## NaRb₂TlF₆ (R3̄)
TM results
atomic volume: 16.8 Å3/atom

## ScHfNO₂ (I2₁2₁2₁)
GGA-PBEsol results
atomic volume: 12.0 Å3/atom

## Si₅C₃Sn₂ (Imm2)
SevenNet-l3i5 (machine-learned potential) results
atomic volume: 15.9 Å3/atom

## KTlI₂ (R3m), +4.5% strain applied along the [112̄0] axis
r²SCAN results
atomic volume: 45.2 Å3/atom

## LiC₂HO₂ (P1̄)
r²SCAN results
atomic volume: 9.7 Å3/atom
expt.: volume 9.79 Å³/atom (120 K, diffraction)

## MoWAl₄ (Cmmm)
HSE results
atomic volume: 15.2 Å3/atom

## W₄Se₅STe₂ (Cm)
rVV10 results
atomic volume: 22.4 Å3/atom

## TaW₃Mo₄ (Pmmm), +1.5% (100) biaxial strain
HSE results
atomic volume: 16.2 Å3/atom

## Ba₄PI₄Br (C2/m), -1.6% (100) biaxial strain
r²SCAN results
atomic volume: 45.3 Å3/atom

## RbK₃O₂ (P4̄m2)
DFT-LDA results
atomic volume: 20.4 Å3/atom

## ScGa₂AlN₄ (P3m1)
r²SCAN results
atomic volume: 11.9 Å3/atom

## Na2YScSeS3 (Pm)
MACE-MPA-0 (machine-learned potential) results
atomic volume: 22.6 Å3/atom